Computed values

SbO2 [Pnna] was studied in r2SCAN, where its volume equals 13.2 Å³/atom. In the lab, it shows a volume of 12.77 Å³/atom (diffraction).
Ba7MgGa32O56 [C2] was studied in HSE06, where its calculated band gap equals 4.05 eV.
Within r²SCAN+rVV10, RbAlMo2O8 [P-3m1] is found to have a density-of-states mass of the electrons of 9.51 mₑ, a density-of-states mass of the holes of 5.20 mₑ, an electrons' least distance to the next band, among the states near their edge of 0.00 eV, an electron mass in the lightest direction of 5.36 mₑ, an electron mass in the heaviest direction of 7.01 mₑ and a distance from the electrons' edge to the other spin's of 0.00 eV.
Within r2SCAN, TaO2 [I41/a] is found to have a formation energy of -2.85 eV/atom.